Calculated properties

Task: estimate the r²SCAN result for layered hexagonal MgMoN₂.
Answer: mean linear thermal expansion at 300 K 5.6 ppm/K, mean linear thermal expansion from 300 to 1000 K 7.2 ppm/K, fully quasi harmonic thermal expansion at 300 K 5.7 ppm/K, mean Gruneisen parameter at 300 K 1.48, thermal pressure at 300 K 4.3 MPa/K and zero point swelling 0.78 % of volume

Q: What does r²SCAN give for Cu₂O (space group Pn-3m)?
A: The mean linear thermal expansion at 300 K is -0.7 ppm/K, the mean linear thermal expansion from 300 to 1000 K is 0.8 ppm/K, the fully quasi harmonic thermal expansion at 300 K is -0.7 ppm/K, the mean Gruneisen parameter at 300 K is -0.10, the thermal pressure at 300 K is -0.25 MPa/K and the zero point swelling is 0.60 % of volume.
Experiment gives it a linear thermal expansion coefficient of 0.93 10⁻⁶/K (cuprite, 313 K) and a Grüneisen parameter of 0.223 (cubic, 293 K, from measured expansion, bulk modulus and heat capacity).

Q: What does r²SCAN+rVV10 give for W₃MoS₈ (space group P-6m2)?
A: The mean linear thermal expansion at 300 K is 7.0 ppm/K, the mean linear thermal expansion from 300 to 1000 K is 7.6 ppm/K, the fully quasi harmonic thermal expansion at 300 K is 7.3 ppm/K, the mean Gruneisen parameter at 300 K is 0.43, the thermal pressure at 300 K is 0.83 MPa/K and the zero point swelling is 0.38 % of volume.

Task: estimate the r²SCAN+U result for CoCrO₄ (space group Cmcm).
Answer: mean linear thermal expansion at 300 K 9.8 ppm/K, mean linear thermal expansion from 300 to 1000 K 11.0 ppm/K, fully quasi harmonic thermal expansion at 300 K 10.2 ppm/K, mean Gruneisen parameter at 300 K 0.83, thermal pressure at 300 K 2.1 MPa/K and zero point swelling 0.73 % of volume

Q: What does r²SCAN give for Y₆WO₁₂ (space group R-3)?
A: The mean linear thermal expansion at 300 K is 8.1 ppm/K, the mean linear thermal expansion from 300 to 1000 K is 9.3 ppm/K, the fully quasi harmonic thermal expansion at 300 K is 8.5 ppm/K, the mean Gruneisen parameter at 300 K is 1.54, the thermal pressure at 300 K is 3.7 MPa/K and the zero point swelling is 0.65 % of volume.

Task: estimate the r²SCAN+rVV10 result for Sb₄Te₃ (space group R-3m).
Answer: mean linear thermal expansion at 300 K 15.2 ppm/K, fully quasi harmonic thermal expansion at 300 K 18.7 ppm/K, electrons part of thermal expansion -0.1 ppm/K, mean Gruneisen parameter at 300 K 1.10, thermal pressure at 300 K 1.4 MPa/K and zero point swelling 0.24 % of volume

Q: What does r²SCAN give for CuAu-ordered GaAlN₂ (space group P-4m2)?
A: The mean linear thermal expansion at 300 K is 3.4 ppm/K, the mean linear thermal expansion from 300 to 1000 K is 5.1 ppm/K, the fully quasi harmonic thermal expansion at 300 K is 3.4 ppm/K, the mean Gruneisen parameter at 300 K is 0.82, the thermal pressure at 300 K is 2.0 MPa/K and the zero point swelling is 0.75 % of volume.

Q: What does r²SCAN give for TaRu₇ (space group P-6m2)?
A: The mean linear thermal expansion at 300 K is 6.6 ppm/K, the mean linear thermal expansion from 300 to 1000 K is 7.0 ppm/K, the fully quasi harmonic thermal expansion at 300 K is 6.9 ppm/K, the electrons part of thermal expansion is 0.1 ppm/K, the mean Gruneisen parameter at 300 K is 2.15 and the thermal pressure at 300 K is 6.1 MPa/K.

Task: estimate the r²SCAN result for TiTa₃C₄ (space group Pm-3m).
Answer: mean linear thermal expansion at 300 K 5.8 ppm/K, mean linear thermal expansion from 300 to 1000 K 6.9 ppm/K, fully quasi harmonic thermal expansion at 300 K 5.9 ppm/K, mean Gruneisen parameter at 300 K 1.95, thermal pressure at 300 K 5.5 MPa/K and zero point swelling 0.55 % of volume

Task: estimate the r²SCAN result for Sr₇Zr(BO₃)₆ (space group R-3).
Answer: mean linear thermal expansion at 300 K 7.3 ppm/K, mean linear thermal expansion from 300 to 1000 K 8.6 ppm/K, fully quasi harmonic thermal expansion at 300 K 7.3 ppm/K, mean Gruneisen parameter at 300 K 0.53, thermal pressure at 300 K 1.1 MPa/K and zero point swelling 0.85 % of volume

Task: estimate the r²SCAN result for orthorhombic MgGeN₂ (space group Pna2₁).
Answer: mean linear thermal expansion at 300 K 4.5 ppm/K, mean linear thermal expansion from 300 to 1000 K 6.3 ppm/K, fully quasi harmonic thermal expansion at 300 K 4.6 ppm/K, mean Gruneisen parameter at 300 K 0.89, thermal pressure at 300 K 2.1 MPa/K and zero point swelling 0.81 % of volume

Task: estimate the r²SCAN+U result for YMn₂O₅ (space group Pbam).
Answer: mean linear thermal expansion at 300 K 7.0 ppm/K, mean linear thermal expansion from 300 to 1000 K 8.5 ppm/K, fully quasi harmonic thermal expansion at 300 K 7.2 ppm/K, mean Gruneisen parameter at 300 K 1.25, thermal pressure at 300 K 3.5 MPa/K and zero point swelling 0.75 % of volume

Q: What does r²SCAN give for In₃GaP₄ (space group P-43m)?
A: The mean linear thermal expansion at 300 K is 5.2 ppm/K, the mean linear thermal expansion from 300 to 1000 K is 5.9 ppm/K, the fully quasi harmonic thermal expansion at 300 K is 5.3 ppm/K, the mean Gruneisen parameter at 300 K is 0.72, the thermal pressure at 300 K is 1.1 MPa/K and the zero point swelling is 0.41 % of volume.

Q: What does r²SCAN give for CoRu (space group Pmma)?
A: The mean linear thermal expansion at 300 K is 10.3 ppm/K, the mean linear thermal expansion from 300 to 1000 K is 11.0 ppm/K, the fully quasi harmonic thermal expansion at 300 K is 11.0 ppm/K, the electrons part of thermal expansion is 0.1 ppm/K, the mean Gruneisen parameter at 300 K is 2.29 and the thermal pressure at 300 K is 7.4 MPa/K.

Task: estimate the r²SCAN result for stannite Cu2ZnGeSe4 (space group I-42m).
Answer: mean linear thermal expansion at 300 K 10.1 ppm/K, mean linear thermal expansion from 300 to 1000 K 10.7 ppm/K, fully quasi harmonic thermal expansion at 300 K 10.7 ppm/K, electrons part of thermal expansion 0.1 ppm/K, mean Gruneisen parameter at 300 K 1.12 and thermal pressure at 300 K 2.0 MPa/K

Q: What does r²SCAN give for stannite Cu₂CdSnSe₄ (space group I-42m)?
A: The mean linear thermal expansion at 300 K is 9.3 ppm/K, the mean linear thermal expansion from 300 to 1000 K is 9.8 ppm/K, the fully quasi harmonic thermal expansion at 300 K is 9.9 ppm/K, the mean Gruneisen parameter at 300 K is 1.02, the thermal pressure at 300 K is 1.7 MPa/K and the zero point swelling is 0.42 % of volume.

Task: estimate the r²SCAN+U result for BaV₄O₉ (space group P2/c).
Answer: mean linear thermal expansion at 300 K 12.4 ppm/K, fully quasi harmonic thermal expansion at 300 K 13.8 ppm/K, mean Gruneisen parameter at 300 K 1.09, thermal pressure at 300 K 2.8 MPa/K, zero point swelling 0.73 % of volume and volume at 300 K 12.20 Å³/atom
Experimentally, BaV4O9 (P2/c) has a volume of 11.66 Å³/atom (100 K, diffraction).

Task: estimate the r²SCAN result for MgS₂O₇ (space group P-1).
Answer: mean linear thermal expansion at 300 K 8.8 ppm/K, mean linear thermal expansion from 300 to 1000 K 10.7 ppm/K, fully quasi harmonic thermal expansion at 300 K 8.9 ppm/K, mean Gruneisen parameter at 300 K 0.50, thermal pressure at 300 K 0.96 MPa/K and zero point swelling 1.07 % of volume

Task: estimate the r²SCAN result for Y₂SiO₄(CO₃) (space group P-1).
Answer: mean linear thermal expansion at 300 K 6.8 ppm/K, mean linear thermal expansion from 300 to 1000 K 8.1 ppm/K, fully quasi harmonic thermal expansion at 300 K 7.0 ppm/K, mean Gruneisen parameter at 300 K 1.16, thermal pressure at 300 K 2.8 MPa/K and zero point swelling 0.74 % of volume

Task: estimate the r²SCAN+rVV10 result for zinc-blende InSb (space group F-43m).
Answer: mean linear thermal expansion at 300 K 5.0 ppm/K, mean linear thermal expansion from 300 to 1000 K 5.3 ppm/K, fully quasi harmonic thermal expansion at 300 K 5.2 ppm/K, mean Gruneisen parameter at 300 K 0.59, thermal pressure at 300 K 0.68 MPa/K and zero point swelling 0.25 % of volume
Experimentally, InSb (F-43m) has a linear thermal expansion coefficient of 5.04 10⁻⁶/K (I, single crystal, 300 K) and a Grüneisen parameter of 0.8.

Task: estimate the r²SCAN+rVV10 result for Ga₂Te₅ (space group I4/m).
Answer: mean linear thermal expansion at 300 K 12.0 ppm/K, mean linear thermal expansion from 300 to 1000 K 12.2 ppm/K, fully quasi harmonic thermal expansion at 300 K 12.9 ppm/K, mean Gruneisen parameter at 300 K 0.65, thermal pressure at 300 K 0.83 MPa/K and zero point swelling 0.26 % of volume

Task: estimate the r²SCAN result for alpha-Si3N4 (space group P31c).
Answer: mean linear thermal expansion at 300 K 1.2 ppm/K, mean linear thermal expansion from 300 to 1000 K 2.7 ppm/K, fully quasi harmonic thermal expansion at 300 K 1.2 ppm/K, mean Gruneisen parameter at 300 K 0.40, thermal pressure at 300 K 0.84 MPa/K and zero point swelling 0.70 % of volume
As measured, Si3N4 (P31c) has a linear thermal expansion coefficient of 3 10⁻⁶/K (α, bulk). As measured, Si3N4 (β, P63/m) has a Grüneisen parameter of 0.63 (high temperature).

Task: estimate the r²SCAN result for farringtonite (Mg₃(PO₄)₂).
Answer: mean linear thermal expansion at 300 K 7.7 ppm/K, mean linear thermal expansion from 300 to 1000 K 9.5 ppm/K, fully quasi harmonic thermal expansion at 300 K 7.9 ppm/K, mean Gruneisen parameter at 300 K 0.79, thermal pressure at 300 K 1.7 MPa/K and zero point swelling 0.96 % of volume
In experiments on it, the linear thermal expansion coefficient is 7.97 10⁻⁶/K (farringtonite, Mg3(PO4)2-I, 293 K, high-temperature powder XRD).

Task: estimate the r²SCAN result for alpha-Zr.
Answer: mean linear thermal expansion at 300 K 6.0 ppm/K, mean linear thermal expansion from 300 to 1000 K 6.3 ppm/K, fully quasi harmonic thermal expansion at 300 K 6.2 ppm/K, electrons part of thermal expansion 0.1 ppm/K, mean Gruneisen parameter at 300 K 0.98 and thermal pressure at 300 K 1.7 MPa/K
Measurements on it find a linear thermal expansion coefficient of 5.78 10⁻⁶/K (hcp) and a Grüneisen parameter of 0.771.

Q: What does r²SCAN+rVV10 give for GaAlSb₂ (space group I-42d)?
A: The mean linear thermal expansion at 300 K is 5.5 ppm/K, the mean linear thermal expansion from 300 to 1000 K is 6.0 ppm/K, the fully quasi harmonic thermal expansion at 300 K is 5.6 ppm/K, the mean Gruneisen parameter at 300 K is 0.69, the thermal pressure at 300 K is 0.92 MPa/K and the zero point swelling is 0.35 % of volume.

Q: What does r²SCAN+rVV10 give for Ta₂Se (space group P4/nmm)?
A: The mean linear thermal expansion at 300 K is 10.8 ppm/K, the fully quasi harmonic thermal expansion at 300 K is 11.9 ppm/K, the electrons part of thermal expansion is 0.4 ppm/K, the mean Gruneisen parameter at 300 K is 0.93, the thermal pressure at 300 K is 2.0 MPa/K and the zero point swelling is 0.32 % of volume.

Task: estimate the r²SCAN result for Hf₃GeO₈ (space group P-43m).
Answer: mean linear thermal expansion at 300 K 6.1 ppm/K, mean linear thermal expansion from 300 to 1000 K 7.3 ppm/K, fully quasi harmonic thermal expansion at 300 K 6.3 ppm/K, mean Gruneisen parameter at 300 K 1.57, thermal pressure at 300 K 4.5 MPa/K and zero point swelling 0.62 % of volume

Q: What does r²SCAN+U give for Mg₂VO₄ (space group I4₁/amd)?
A: The mean linear thermal expansion at 300 K is 6.9 ppm/K, the mean linear thermal expansion from 300 to 1000 K is 8.9 ppm/K, the fully quasi harmonic thermal expansion at 300 K is 7.1 ppm/K, the mean Gruneisen parameter at 300 K is 1.16, the thermal pressure at 300 K is 3.4 MPa/K and the zero point swelling is 0.93 % of volume.

Q: What does r²SCAN give for L12 TiAl3 (space group Pm-3m)?
A: The mean linear thermal expansion at 300 K is 11.1 ppm/K, the mean linear thermal expansion from 300 to 1000 K is 12.3 ppm/K, the fully quasi harmonic thermal expansion at 300 K is 11.6 ppm/K, the electrons part of thermal expansion is 0.1 ppm/K, the mean Gruneisen parameter at 300 K is 1.59 and the thermal pressure at 300 K is 3.8 MPa/K.
Experimentally, TiAl3 (I4/mmm) has a linear thermal expansion coefficient of 10.65 10⁻⁶/K (293 to 1143 K).

Q: What does r²SCAN give for TaW₇ (space group P4/mmm)?
A: The mean linear thermal expansion at 300 K is 4.2 ppm/K, the mean linear thermal expansion from 300 to 1000 K is 4.4 ppm/K, the fully quasi harmonic thermal expansion at 300 K is 4.3 ppm/K, the mean Gruneisen parameter at 300 K is 1.57, the thermal pressure at 300 K is 3.9 MPa/K and the zero point swelling is 0.17 % of volume.

Q: What does r²SCAN give for AlB2-type MgB₂?
A: The mean linear thermal expansion at 300 K is 8.8 ppm/K, the mean linear thermal expansion from 300 to 1000 K is 11.5 ppm/K, the fully quasi harmonic thermal expansion at 300 K is 9.1 ppm/K, the mean Gruneisen parameter at 300 K is 1.34, the thermal pressure at 300 K is 3.8 MPa/K and the zero point swelling is 1.26 % of volume.
Experimentally, MgB2 (P6/mmm) has a linear thermal expansion coefficient of 8.1 10⁻⁶/K.

Task: estimate the r²SCAN+rVV10 result for 1T-ZrSe2 (space group P-3m1).
Answer: mean linear thermal expansion at 300 K 14.1 ppm/K, fully quasi harmonic thermal expansion at 300 K 16.0 ppm/K, mean Gruneisen parameter at 300 K 0.77, thermal pressure at 300 K 1.2 MPa/K, zero point swelling 0.36 % of volume and volume at 300 K 25.96 Å³/atom